HfO<sub>4</sub>Pb<sub>2</sub> (space group P4<sub>2</sub>/mbc); r2SCANh; static dielectric constant κ 15.3
HfLu<sub>2</sub>O<sub>5</sub> (space group Cmcm); PBE0; static dielectric constant κ 10.7
MgGa4Al7Nb3O24 (space group Cm); r2SCAN; static dielectric constant κ 23.8
CeGeO<sub>8</sub>Zr<sub>2</sub> (space group I-42m); r2SCAN; static dielectric constant κ 31.2
AsBe<sub>2</sub>P<sub>3</sub>Si<sub>2</sub> (space group C2); r2SCANh; static dielectric constant κ 9.6
Al<sub>2</sub>La<sub>8</sub>LuO<sub>24</sub>Sc<sub>5</sub> (space group P-1); r2SCAN; static dielectric constant κ 29.0
CrHO<sub>2</sub> (space group Pmn2<sub>1</sub>); r2SCAN+U, with HSE06's ε∞; static dielectric constant κ 9.5
cubic BaO<sub>3</sub>Zr; r2SCAN; static dielectric constant κ 54.5; vs expt.: static permittivity = 40 (cubic perovskite, ceramic, 10 K, dielectric spectroscopy)
alpha-MnS (space group Fm-3m); r2SCAN+rVV10, with HSE06's ε∞; static dielectric constant κ 21.3; vs expt.: static permittivity = 20 (α)
Ge<sub>3</sub>LiN<sub>4</sub> (space group Pbca); r2SCAN+rVV10; static dielectric constant κ 9.5
ordered W<sub>0.5</sub>Mo<sub>0.5</sub>S<sub>4</sub> (space group P1); r2SCAN+rVV10; static dielectric constant κ 7.8
C<sub>3</sub>Si (space group P6<sub>3</sub>mc); r2SCAN; static dielectric constant κ 8.0
BeS<sub>4</sub>Zn<sub>3</sub> (space group R3m); r2SCANh; static dielectric constant κ 8.2
F<sub>20</sub>Pb<sub>7</sub>Sb<sub>2</sub> (space group C2/m); r2SCAN+rVV10; static dielectric constant κ 30.0
AlIn<sub>3</sub>Mg<sub>2</sub>O<sub>8</sub> (space group C2/m); r2SCAN; static dielectric constant κ 10.2
Al<sub>4</sub>HfMgN<sub>6</sub> (space group Cm); r2SCAN; static dielectric constant κ 9.4